First-principles data

formula & symmetry & method & result & experiment \\
\hline
Bi$_2$AuTm$_3$Pr$_3$ & P$\bar{6}$2m, No. 189 & DFT (r2SCAN) & formation energy -0.80 eV per atom & - \\
Cu5O2(SeO3)2Cl2 & P-1 & r2SCAN+rVV10 & density 4.79 g/cm³; energy above competing phases -11 meV/atom; cohesive energy 3.86 eV/atom & - \\
Fe3Ge2Sb & P6/mmm & DFT (r2SCAN) & net magnetic moment 0.00 μB per atom & - \\
Hf3Rh3Sb2As & Imm2 & hybrid DFT (HSE06) & theoretical band gap 1.46 eV & - \\
distrontium titanate & P2$_1$/m, No. 11 & DFT (r2SCAN) & volume 16.6 Å³ per atom & Sr2TiO4 (I4/mmm): volume = 13.58 Å³/atom (diffraction) \\
CoZr$_3$ & Cmcm, No. 63 & DFT (LDA) & formation energy -0.25 eV per atom & - \\
Na4Co5O9 & C2/m & r2SCAN+U & theoretical band gap 0.00 eV & - \\
CoK$_2$O$_3$ & Cmcm, No. 63 & r2SCAN+rVV10 & density 3.51 g/cm³; energy above competing phases 32 meV/atom; cohesive energy 4.06 eV/atom & - \\